Computed values

crystal & symmetry & case & method & remark & magnetic moment [μB/atom] & experimental value \\
\hline
eta-Mn3N2 & I4/mmm & +1.5% biaxial strain in the (001) plane & TM & - & 0.00 & - \\
tetragonal ZnFe2MnN & P4/mmm, no. 123 & - & GGA-PBEsol & - & 0.75 & - \\
tetragonal copper nitroprusside (CuFeC5N6O) & - & -1.2% equibiaxial strain in (001) & GGA-PBEsol & - & 0.07 & - \\
hexagonal GaMn2C & P6_3/mmc, no. 194 & same cell size and shape as Mo2GaC & LDA & - & 0.98 & - \\
rhombohedral NiCN2 & R-3m, no. 166 & -1.5% equibiaxial strain in (0001) & r²SCAN & - & 0.00 & - \\
paramontroseite VO2 & - & - & HISS & - & 0.33 & - \\
orthorhombic NiMg2O3 & Immm, no. 71 & uniaxial strain ε = -1.5% along [100] & HSE06 & - & 0.00 & - \\
NiV & Pm-3m & on the lattice of MoV & optB88-vdW+SOC & - & 1.00 & - \\
rhombohedral Al4CoPtRh2 & R-3m, no. 166 & - & r²SCAN & - & 0.20 & - \\
γ′-Ni3Al & Pm-3m & -1% uniaxial strain along [001] & r²SCAN & - & 0.22 & unstrained Ni3Al (L12, Pm-3m): saturation moment per atom = 0.0575 μB \\
Mn2AlSi & P4/mmm & - & HSE06 & doubtful: the cells may be in different spin or electronic states, so their differences needn't come from the stated change & 0.73 & - \\
Mn2FeSn & F-43m & - & r²SCAN & - & 2.32 & Mn2FeSn (alloy, P63/mmc): saturation moment per atom = 1.045 μB (5 K, neutron powder diffraction) \\
monoclinic CrAl2N3 & C2/m, no. 12 & - & PBE0 & - & 0.00 & - \\
LaNiSb & F-43m & on the lattice of LuNiSb & GGA-PBEsol & - & 0.00 & - \\
tetragonal Be3Fe & P4/mmm, no. 123 & uniaxial strain ε = +1.6% along [110] & HSE06 & not the ground state; doubtful: it relaxed to a cell whose proportions differ from the given one's by over 8% & 0.00 & - \\
tetragonal Ni2CoIrSi2 & P4mm, no. 99 & same cell size and shape as IrPdNi2Si2 & HSE06 & - & 0.29 & - \\
VSn2S5Se & P3m1 & - & r²SCAN+D3(BJ) & - & 0.11 & - \\
orthorhombic VClBr3 & Pmn2_1, no. 31 & - & r²SCAN+D3(BJ) & - & 0.20 & - \\
tetragonal FeK2GeTe4 & I-42m, no. 121 & uniaxial strain ε = +1% along [001] & mTASK & - & 0.50 & - \\
tetragonal FeMnLaGe2 & I-4m2, no. 119 & same cell size and shape as LaMnFeSi2 & HSE03 & - & 1.38 & - \\
trigonal ReNb2ZrS8 & P3m1, no. 156 & - & LDA & doubtful & 0.00 & - \\
tetragonal In2FeMn & P4/mmm, no. 123 & - & GGA-PBEsol & - & 1.35 & - \\
orthorhombic Mn2LaGe2N & Cmmm, no. 65 & +1% equibiaxial strain in (001) & GGA-PBEsol & - & 0.00 & - \\
monoclinic GeCu2O4 & C2/c, no. 15 & uniaxial strain ε = -1.2% along [100] & HSE06 & - & 0.00 & - \\